Calculated properties

When Ge₂La₂Tl (P4/mbm, no. 127) is calculated with DFT-PBE, the theoretical band gap is 0.0 eV.
When BaPbF₆ (barium hexafluoroplumbate) (R3̄m, no. 166) is calculated with r2SCAN+rVV10, the theoretical band gap is 3.9 eV.
We ran DFT-PBE on Cu₃K₃P₂ (R3̄m, no. 166) and found that its theoretical band gap is 1.3 eV.
When PaSbSn (P4/nmm, no. 129) is calculated with r2SCAN+rVV10, the theoretical band gap is 0.0 eV.
We ran hybrid DFT (HSE06) on LiLa(CN2)2 (P21/m) and found that its theoretical band gap is 4.4 eV.
When LaCrOTe (P4/nmm) is calculated with DFT (r2SCAN), the theoretical band gap is 0.9 eV.
We ran hybrid DFT (HSE06) on antifluorite dipotassium oxide and found that its theoretical band gap is 3.1 eV.
When Mg2BN2Cl (C2/m) is calculated with DFT (r2SCAN), the theoretical band gap is 3.0 eV.
When BrFSn (P4/nmm, no. 129) is calculated with r2SCAN+rVV10, the theoretical band gap is 2.1 eV.
We ran DFT-PBE on NdB₆ (neodymium hexaboride) (Pm3̄m, no. 221) (remark: 4f levels left out) and found that its theoretical band gap is 0.0 eV.
When Cu2BI5 (C2) is calculated with hybrid DFT (HSE06), the theoretical band gap is 3.0 eV.
We ran DFT (r2SCAN) on AlAsBa₂O₆ (Fm3̄m, no. 225) and found that its theoretical band gap is 1.1 eV.
When Cl₂ILi₆N (C2/m, no. 12) is calculated with hybrid DFT (HSE06), the theoretical band gap is 3.7 eV.
When CsCd4Bi3 (P4/mmm) is calculated with hybrid DFT (HSE06), the theoretical band gap is 0.0 eV.
We ran DFT (r2SCAN) on GaNaS₆Sn₂ (I4̄2d, no. 122) and found that its theoretical band gap is 2.6 eV.
We ran hybrid DFT (HSE06) on Mg3ZnS4 (Cmmm) and found that its theoretical band gap is 2.3 eV.
When Hg₃Na₂S₄ (Ibam, no. 72) is calculated with hybrid DFT (HSE06), the theoretical band gap is 2.1 eV.
When NaPSn (P6₃mc, no. 186) is calculated with HSEsol, the theoretical band gap is 1.1 eV. In the lab, it shows an optical gap of 0.95 eV (from a Tauc plot for an indirect gap, at an unstated temperature, by diffuse reflectance).
We ran DFT (r2SCAN) on Ti2FeSi2 (C2/m) and found that its theoretical band gap is 0.0 eV.
When AuClF (Ibam, no. 72) is calculated with hybrid DFT (HSE06), the theoretical band gap is 2.4 eV.
When NaBaAs (Pnma) is calculated with an optimally tuned hybrid with spin-orbit coupling, the theoretical band gap is 1.9 eV.
We ran DFT (r2SCAN) on Eu₂GaO₄ (I4/mmm, no. 139) and found that its theoretical band gap is 0.0 eV.
We ran DFT (r2SCAN) on PrRuSi₂ (P2₁/m, no. 11) (remark: 4f levels left out) and found that its theoretical band gap is 0.0 eV.
We ran hybrid DFT (HSE06) on hexagonal GaInO₃ (P6₃/mmc, no. 194) and found that its theoretical band gap is 3.3 eV. As measured, GaInO3 (β-Ga2O3 type, C2/m) has a band gap of 3.3 eV (approximate).